* B6P2AsSb3 (P3m1), neutral P-on-As antisite defect (P_As), 48 atoms/cell: r2SCANh computed largest gap near EF 1.036 eV, computed highest occupied to lowest unoccupied eigenvalue gap 1.036 eV
* MoO3-II (P21/m), Bi substituting for Mo, 25% Bi: HSE06 computed largest gap near EF 2.560 eV, computed highest occupied to lowest unoccupied eigenvalue gap 2.560 eV, net magnetic moment of the simulation cell (spin only) 1 μB; vs experiment: undoped MoO3 (orthorhombic alpha-MoO3, Pnma): band gap = 3.2 eV
* cubic MgO2, Lu at the Mg position (Lu_Mg), 1 out of 16: PBEsol computed largest gap near EF 2.795 eV, computed highest occupied to lowest unoccupied eigenvalue gap 0.000 eV; vs experiment: MgO2 (Pa-3): optical gap = 4.41 eV (nanostructure, UV-Vis absorption)
* InGa7P5As3 (Pm): HSE06 computed largest gap near EF 1.802 eV, computed highest occupied to lowest unoccupied eigenvalue gap 1.802 eV
* yttrium scandium aluminum nitride (Y2Sc4AlN7) (R-3m), neutral Y-on-Sc antisite defect (Y_Sc) (site 1 of 2), 42 atoms/cell: HSE06 computed largest gap near EF 0.997 eV, computed highest occupied to lowest unoccupied eigenvalue gap 0.997 eV
* copper gallium aluminum selenide (Cu3GaAl2Se6) (C2), As at the Se position (As_Se) (site 4 of 6), 1 out of 12: HSE06 computed largest gap near EF 1.510 eV, computed highest occupied to lowest unoccupied eigenvalue gap 0.000 eV
* CdZnSSe (Pmm2), B substituting for Zn (site 2 of 3), 1 in 6: HSE06 (remark: doubtful: a missing or small moment may come from starting with too little spin, or none) computed largest gap near EF 1.534 eV, net magnetic moment of the simulation cell (spin only) 0.000 μB, largest atomic spin magnetic moment 0.000 μB; vs experiment: Cd0.5Zn0.5S0.5Se0.5 (wurtzite, P63mc): band gap = 2.45 eV (film, 300 K, optical transmission)
* stannite-type Cu2HgSnSe4: MN15 computed largest gap near EF 1.067 eV, computed highest occupied to lowest unoccupied eigenvalue gap 1.067 eV; vs experiment: band gap = 0.17 eV (tetragonal)
* KAuCl4 (P21/c), Mg substituting for Au (site 1 of 2), 1 in 4: PBEsol computed largest gap near EF 2.383 eV, computed highest occupied to lowest unoccupied eigenvalue gap 0.685 eV
* InGa3Al4As8 (Cm), Ge substituting for As (site 5 of 8), 1 in 24: TM (remark: doubtful) computed largest gap near EF 0.724 eV
* silver zinc indium selenide (AgZnInSe3) (Cm), Ga at the In position (Ga_In), 1 out of 6: HISS computed largest gap near EF 1.379 eV, computed highest occupied to lowest unoccupied eigenvalue gap 1.379 eV
* Sn3Ge3Se2Te4 (P1), neutral Te vacancy (V_Te) (site 3 of 4), 24 atoms/cell: HLE17 computed largest gap near EF 0.546 eV, computed highest occupied to lowest unoccupied eigenvalue gap 0.546 eV
* scandium gallium nitride (Sc3GaN4) (C2/m), Sn at the Ga position (Sn_Ga), 1 out of 4: HSE06 computed largest gap near EF 1.637 eV, computed highest occupied to lowest unoccupied eigenvalue gap 0.000 eV
* BeCd2SeTe2 (I-4m2), B at the Be position (B_Be), 1 out of 5: HSE06 computed largest gap near EF 1.456 eV, computed highest occupied to lowest unoccupied eigenvalue gap 0.000 eV
* H6AsNO4 (I-42d): PBEsol computed largest gap near EF 4.393 eV, computed highest occupied to lowest unoccupied eigenvalue gap 4.393 eV
* cristobalite-type GeO2 (P41212): HSE06 computed largest gap near EF 5.332 eV, computed highest occupied to lowest unoccupied eigenvalue gap 5.332 eV; vs experiment: GeO2 (rutile, P42/mnm): band gap = 4.68 eV
* ZnSeO3 (Pnma), Bi substituting for Zn, 1 in 8: DSH computed largest gap near EF 3.034 eV, computed highest occupied to lowest unoccupied eigenvalue gap 1.945 eV, net magnetic moment of the simulation cell (spin only) 1 μB, largest atomic spin magnetic moment 0.201 μB
* LaCu3S3 (R-3), N substituting for S, 1 in 12: HSE06 computed largest gap near EF 2.049 eV, computed highest occupied to lowest unoccupied eigenvalue gap 0.000 eV
* scandium vanadium aluminum oxide (Sc2VAlO6) (R3), Ge at the Al position (Ge_Al), 1 out of 4: HSE06 (remark: doubtful) computed largest gap near EF 1.706 eV
* barium tantalum oxide (BaTa2O6) (C2/m), Nb at the Ta position (Nb_Ta), 1 out of 12: HSE06 computed largest gap near EF 5.495 eV, computed highest occupied to lowest unoccupied eigenvalue gap 5.495 eV; vs experiment: undoped BaTa2O6 (orthorhombic): band gap = 4.1 eV
* PbRuTeO6 (P312), neutral interstitial Pb (Pb_i), 27 atoms/cell: PBE0 computed largest gap near EF 1.848 eV, computed highest occupied to lowest unoccupied eigenvalue gap 1.848 eV, net magnetic moment of the simulation cell (spin only) 4 μB, largest atomic spin magnetic moment 1.482 μB
* PbSnSSe (Cm), As at the Se position (As_Se) (next to 2 Pb and 3 Sn), 1 out of 6: rVV10 computed largest gap near EF 0.387 eV, computed highest occupied to lowest unoccupied eigenvalue gap 0.000 eV
* Rb2LiAlH6 (P-3m1): BEEF-vdW computed largest gap near EF 2.933 eV, computed highest occupied to lowest unoccupied eigenvalue gap 2.933 eV
* bismuth gallium oxide (BiGaO3) (R-3), N at the O position (N_O), 1 out of 24: HSE06 (remark: doubtful: it relaxed to a cell whose proportions differ from the given one's by over 8%) computed largest gap near EF 2.902 eV, computed highest occupied to lowest unoccupied eigenvalue gap 2.902 eV, net magnetic moment of the simulation cell (spin only) 1 μB, largest atomic spin magnetic moment 0.729 μB
* MgCd5S4Te2 (Cm), Zn substituting for Cd (site 3 of 5), 1 in 15: PBEsol0 computed largest gap near EF 2.374 eV, computed highest occupied to lowest unoccupied eigenvalue gap 2.374 eV
* chalcopyrite ZnSnAs2, W at the Zn position (W_Zn), with 25% tungsten: HSE06 computed largest gap near EF 0.224 eV, computed highest occupied to lowest unoccupied eigenvalue gap 0.224 eV; vs experiment: undoped ZnSnAs2 (I-42d): band gap = 0.7 eV
* M-YTaO4, Sn at the Ta position (Sn_Ta), 1 out of 4: LDA computed largest gap near EF 3.878 eV, computed highest occupied to lowest unoccupied eigenvalue gap 0.000 eV; vs experiment: undoped YTaO4 (C2/c): band gap = 5.0 eV (transmittance)
* YSc5InN7 (R3m), Pb substituting for Sc (site 2 of 5), 1 in 15: HSE06 computed largest gap near EF 0.839 eV, computed highest occupied to lowest unoccupied eigenvalue gap 0.633 eV, net magnetic moment of the simulation cell (spin only) 1 μB, largest atomic spin magnetic moment 0.214 μB
* indium aluminum antimonide (In7AlSb8) (P1): HSE06 computed largest gap near EF 0.506 eV, computed highest occupied to lowest unoccupied eigenvalue gap 0.506 eV
* AlAsO4 (Cmmm): HSE06 computed largest gap near EF 3.744 eV, computed highest occupied to lowest unoccupied eigenvalue gap 3.744 eV
* SnTiO3, neutral Sn-on-Ti antisite in a sheet, 30-atom cell: HISS computed largest gap near EF 3.757 eV, computed highest occupied to lowest unoccupied eigenvalue gap 3.757 eV
* wolframite-type InVO4 (P2/c): r2SCAN computed largest gap near EF 1.980 eV, computed highest occupied to lowest unoccupied eigenvalue gap 1.980 eV